Formula	Space group	System	Method	Theoretical bandgap [eV]	measured
AgCrS₄Zr	P2/m	-	DFT-PBE	0.20	-
Al₂O₃	R3̄	-0.8% (0001) biaxial strain	DFT-PBE	5.94	unstrained Al2O3 (phase not stated): band gap 8.7 eV
AgCuNiSn	R3m	at 5 GPa	DFT-PBEsol	0.00	-
FePt	I4₁/amd	-	DFT-PBEsol	0.00	FePt (P4/mmm): band gap 0 eV (metallic, no gap)
beta-N₄Si₃	-	-	TASK	6.00	N4Si3 (Fd-3m): band gap 5.05 eV
AlInMgO₄	R3m	pressure: 4.5 GPa	RPBE	2.92	-
Ge₅N₈Si	Pm	+0.75% [001] uniaxial strain	HSE06@PBE	3.99	-
MgPb₂S₂Se	Imm2	-	DFT-HSE06	1.26	-
CoNiRu₂Si₈	Cm	+1% [010] uniaxial strain	DFT-PBEsol	0.00	-
O₄SiSn	C2	uniaxial [010] strain of +1.6%, laterally clamped	DFT-PBEsol	2.96	-
O₆Pb₂TiZr	Pmm2	+1% (001) biaxial strain	SCAN	2.73	-
GeMg₂N₄Si	I4̄	pressure: 5 GPa	GW (G0W0 from PBE)	4.87	-